Computed values

PBEsol predicts that monoclinic Sc3In3Al2N8 (space group P2/m, #10) ([010] axis strained by -3%, remaining dimensions unchanged) has a lowest ω_opt(Γ) (< 0 if imaginary) of 128.0 cm^-1, a mean electronic dielectric constant ε∞ of 8.339 and a zero-frequency electronic refractive index (directional average) of 2.888.
r2SCAN gives Na6OTe2 (space group Fm-3m) an electron band mass of 0.21 m₀.
HSE06 gives orthorhombic RbKNa2SeS (space group Imm2, #44) a computed energy gap of 3.17 eV.
HSE06 gives monoclinic ordered Cd0.75Zn0.25O (space group Pm, #6) (shear strain of +3.6% between the [001] and [010] directions) a computed minimum direct band gap of 1.067 eV. As measured, unstrained Cd0.75Zn0.25O (alloy, Fm-3m) has an optical gap of 2.8 eV.
HSE06 predicts that tetragonal SnSi5 (space group I-4m2, #119) ([001] axis strained by +3%, remaining dimensions unchanged) has a computed minimum direct band gap of 1.030 eV.
PBEsol predicts that tetragonal Ta2CrIr (space group P4/mmm, #123) (-1.2% (001) biaxial strain) has a density of states within about 0.2 eV of the Fermi energy of 0.660 states/eV per atom, a mean carrier speed at the Fermi energy of 3.792 10⁵ m/s, a total energy per atom referenced to zero strain of 2.452 meV atom⁻¹ and a mean biaxial stress (tension positive) of -2.284 GPa.
PBEsol gives trigonal ScGaCu2O4 (space group P-3m1, #164) (superlattice with 1/1 periodicity) a mean electronic dielectric constant ε∞ of 6.064, a lattice thermal conductivity perpendicular to the c axis at 300 K of 11.67 W m-1 K-1 and a zero-frequency electronic refractive index (directional average) of 2.463.
HISS gives monoclinic LuScTi2O7 (space group C2, #5) a computed energy gap of 6.33 eV.
optB86b-vdW predicts that monoclinic FeCo3Pt2 (space group P2/m, #10) (remark: doubtful: it includes the strain energy of another functional's geometry) has a formation energy per atom of -0.04 eV atom⁻¹.
MS2 predicts that BaAgBiSe3 (space group P21/m) (remark: doubtful: it includes the strain energy of another functional's geometry) has a formation energy per atom of -0.93 eV atom⁻¹.
HSE06 gives tetragonal K2MoOBr5 (space group I4mm, #107) a computed energy gap of 2.38 eV.
HSE06 gives hexagonal Ti2PtCuIn2 (space group P-6m2, #187) a V/N of 17.0 Å³ per atom.
PET-MAD-S 1.6 (machine-learned potential) gives Cd2Sn2SSe2Te (space group Pmm2) a V/N of 25.8 Å³ per atom.
evGW0@PBEsol gives orthorhombic Mg2ZnSSe2 (space group Imm2, #44) a computed energy gap of 3.73 eV.
r²SCAN+rVV10 gives BaVO2H (space group P4/mmm) a magnetization M of 0.40 μ_B/atom.
BEEF-vdW predicts that SrN3I (space group P21/m) has a computed energy gap of 3.15 eV.